Zn₃Te₂I₂ (P4̄m2); r2SCAN+rVV10; atomic volume 32 Å³/atom
Mg₂AgZn₃ (P6₃/mmc); DFT (r2SCAN); atomic volume 17 Å³/atom
SnSiP (P3̄m1); optB86b-vdW; atomic volume 22 Å³/atom
TiNb₁₁CuSn₃ (Pmm2); DFT (r2SCAN); atomic volume 18 Å³/atom
Pb(OH)Cl (C2/m); vdW-DF-cx; atomic volume 17 Å³/atom; vs measured: volume = 17.49 Å³/atom (diffraction)
Cs₂NaIrF₆ (Fm3̄m); r2SCAN+rVV10; atomic volume 16 Å³/atom
Sm2InGe2 (P4/mbm); DFT (r2SCAN); atomic volume 24 Å³/atom; vs measured: volume = 23.23 Å³/atom (120 K, diffraction)
ThIr₃B₂ (P6/mmm); DFT (PBEsol); atomic volume 14 Å³/atom; vs measured: volume = 13.84 Å³/atom (diffraction)
Ba₂Hg₃ (Immm); r2SCAN+rVV10; atomic volume 33 Å³/atom
SbIF2 (Cm); rev-vdW-DF2; atomic volume 26 Å³/atom
kyawthuite (BiSbO₄) (C2/c); DFT (r2SCAN); atomic volume 13 Å³/atom; vs measured: volume = 12.86 Å³/atom (293 K, diffraction)
YbTiN₂ (R3̄m); DFT (r2SCAN); atomic volume 11 Å³/atom
NaTlBa₂Te₄ (I4̄2m); r2SCAN+rVV10; atomic volume 35 Å³/atom
Zr₇Sn (P4/mmm); DFT (LDA); atomic volume 21 Å³/atom
La₃Au₃Sb₄ (I4̄3d); DFT (r2SCAN); atomic volume 27 Å³/atom
HfS₂ (I4₁/amd); DFT (r2SCAN); atomic volume 24 Å³/atom
Cu₂ZrOI₄ (Immm); r2SCAN+rVV10; atomic volume 28 Å³/atom
Sr₄SnS₅ (I4/m); r2SCAN+rVV10; atomic volume 27 Å³/atom
BaAl₂O₄ (P6₃22); DFT (r2SCAN); atomic volume 15 Å³/atom; vs measured: volume = 14.82 Å³/atom (diffraction)
Mg3(BO3)F3 (P63/m); DFT (r2SCAN); atomic volume 10 Å³/atom; vs measured: volume = 10.41 Å³/atom (diffraction)
InGe₂SbTe₅ (P3m1); r2SCAN+rVV10; atomic volume 30 Å³/atom
RbMoO3F (Cm); DFT (r2SCAN); atomic volume 16 Å³/atom
Sr₂Ti₂O₅ (P4/mmm); DFT (PBEsol); atomic volume 13 Å³/atom
RbCl2F (P4/mmm); r2SCAN+rVV10; atomic volume 26 Å³/atom
Lu₅YNiCu₃ (P4mm); DFT (r2SCAN); atomic volume 21 Å³/atom
KAuO2 (Cmcm); DFT (r2SCAN); atomic volume 19 Å³/atom; vs measured: KAuO2 (Pmmm): volume = 15.75 Å³/atom (diffraction)
Sr₄I₅F₃ (P6̄2m); DFT (r2SCAN); atomic volume 30 Å³/atom
BaSi₂ (P6₃/mmc); DFT (r2SCAN); atomic volume 25 Å³/atom; vs measured: BaSi2 (P-3m1): volume = 25.20 Å³/atom (diffraction)
YSeBr (Pmmn); r2SCAN+rVV10; atomic volume 31 Å³/atom
KAu₂ Laves phase (P6₃/mmc); DFT (LDA); atomic volume 21 Å³/atom; vs measured: volume = 22.34 Å³/atom (diffraction)
GaVO₄ (I4₁md); DFT (r2SCAN); atomic volume 10 Å³/atom
Pt₂O₃F₂ (C2/c); DFT (r2SCAN); atomic volume 11 Å³/atom